DFT results

Formula & Space group & Case & Theory & Remark & ΔH_f [eV/atom] & experimental value \\
\hline
Ta2K3AsS11 & Cc, #9 & - & RPBE & it relaxed far from the starting structure & -0.8 & - \\
InBa2SbSe5 & Cmc21, #36 & - & r2SCAN+rVV10 & - & -1.4 & - \\
NdB4 & P4/mbm, #127 & geometry optimized with r2SCAN & RPA & - & -0.6 & formation enthalpy -266 kJ/mol (give or take 0.016, at 298 K) \\
ZrIrSn & P-62c & - & vdW-DF-cx & - & -0.8 & - \\
Hg2SO4 & P2/c, #13 & - & HSE06 & - & -1.0 & formation enthalpy -1.1 eV/atom (monoclinic, 298 K) \\
monoclinic Cu2GeS3 & - & - & revPBE & - & -0.3 & formation enthalpy -213.7 kJ/mol (298 K, EMF with Cu4RbCl3I2 solid electrolyte) \\
YCl3 & C2/m, #12 & - & r2SCAN+D3 & - & -2.7 & formation enthalpy -1000 kJ/mol (single crystal, 298 K) \\
MnP-type PtSi & - & - & LDA & - & -0.7 & formation enthalpy -120 kJ/mol (298.15 K) \\